HSE06@PBE gives a neutral W antisite on the Mo site (next to 3 Se and 3 Te) in W2Mo2Se7Te (space group P3m1) (36 atoms/cell) a calculated widest gap near the Fermi level of 1.105 eV and a calculated gap between filled and empty levels of 1.105 eV.
GGA-PBE predicts that substitutional In on the Cd site (site 3 of 3) in Cd3HgZnTe5 (space group Cm) (1 out of 9) has a calculated widest gap near the Fermi level of 0.349 eV and a calculated gap between filled and empty levels of 0.000 eV.
HSE predicts that a neutral vacant Ga site (site 3 of 3) in InGa3N4 (space group P3m1) (32 atoms/cell) (remark: doubtful) has a calculated widest gap near the Fermi level of 0.975 eV. Measurements on InGa3N4 (alloy, P63mc) find a band gap of 2.55 eV (film, 105 nm, 295 K, optical transmission).
HSE06@PBE gives SiO2 (space group I-4) a calculated widest gap near the Fermi level of 7.562 eV and a calculated gap between filled and empty levels of 7.562 eV. As measured, SiO2 (amorphous, fused silica) has a band gap of 9.0 eV (298 K).
HSE predicts that Na3VO4 (trisodium orthovanadate) (space group I-42m) (with +2.4% equibiaxial strain applied parallel to (001)) has a calculated widest gap near the Fermi level of 5.478 eV and a calculated gap between filled and empty levels of 5.478 eV.
r2SCAN+rVV10 gives SrHfO3 (strontium hafnium oxide) (space group Imma) a calculated widest gap near the Fermi level of 4.573 eV and a calculated gap between filled and empty levels of 4.573 eV. Experiment gives SrHfO3 (cubic perovskite, Pm-3m) a band gap of 6.1 eV.
GGA-PBEsol gives LaY2LuO6 (space group P3m1) a calculated widest gap near the Fermi level of 3.904 eV and a calculated gap between filled and empty levels of 3.904 eV.
PBE+D2 gives a neutral vacant Sb site (site 2 of 2) in GeSb2Se4 (space group R3m) (28 atoms/cell) a calculated widest gap near the Fermi level of 0.265 eV and a calculated gap between filled and empty levels of 0.000 eV.
WC gives a neutral vacant Cd site (site 2 of 2) in a sheet of Cd2AsPSe6 (30 atoms/cell) a calculated widest gap near the Fermi level of 1.177 eV and a calculated gap between filled and empty levels of 0.000 eV.
GGA-PBEsol gives substitutional S on the N site (site 2 of 8) in TiGe3Si2N8 (space group Pm) (1 out of 24) a calculated widest gap near the Fermi level of 1.820 eV and a calculated gap between filled and empty levels of 0.000 eV.
HSE06@PBE predicts that a neutral vacant O site (next to 2 Hf) in Ba2ZrHfO6 (space group P4/mmm) (30 atoms/cell) has a calculated widest gap near the Fermi level of 3.553 eV and a calculated gap between filled and empty levels of 1.162 eV.
GGA-PBE predicts that a neutral Te antisite on the Pt site (next to 3 Se and 3 Te) in a sheet of Pt2Se3Te (24 atoms/cell) has a calculated widest gap near the Fermi level of 0.251 eV and a calculated gap between filled and empty levels of 0.251 eV.
PBE0@PBE predicts that a neutral S vacancy in Mo2SSe3 (space group P3m1) (24-atom cell) has a calculated widest gap near the Fermi level of 1.119 eV and a calculated gap between filled and empty levels of 1.119 eV.
HSE gives substitutional Sn on the Bi site in BiSbS2I2 (space group Pmc21) (1 out of 4) a calculated widest gap near the Fermi level of 1.698 eV and a calculated gap between filled and empty levels of 0.000 eV.
HSE06@PBE gives a neutral Mg antisite on the Zn site (site 2 of 2) in MgCd3Zn4O8 (space group P3m1) (32 atoms/cell) a calculated widest gap near the Fermi level of 2.064 eV and a calculated gap between filled and empty levels of 2.064 eV.
r²SCAN predicts that Mg2ZnS3 (space group P-3m1) has a calculated widest gap near the Fermi level of 2.172 eV and a calculated gap between filled and empty levels of 2.172 eV.